DFT results

Calculations on Te-I with SevenNet-0 (machine-learned potential) (remark: doubtful: it relaxed to a cell whose proportions differ from the given one's by over 8%) yield an atomic volume of 32.7 Å^3/atom. Measurements on it find a volume of 34.00 Å³/atom (diffraction).

With EAM (force field), we obtain for Ti3Cu2Al (Pmmn) (remark: doubtful: it relaxed to a cell whose proportions differ from the given one's by over 8%) an atomic volume of 15.6 Å^3/atom.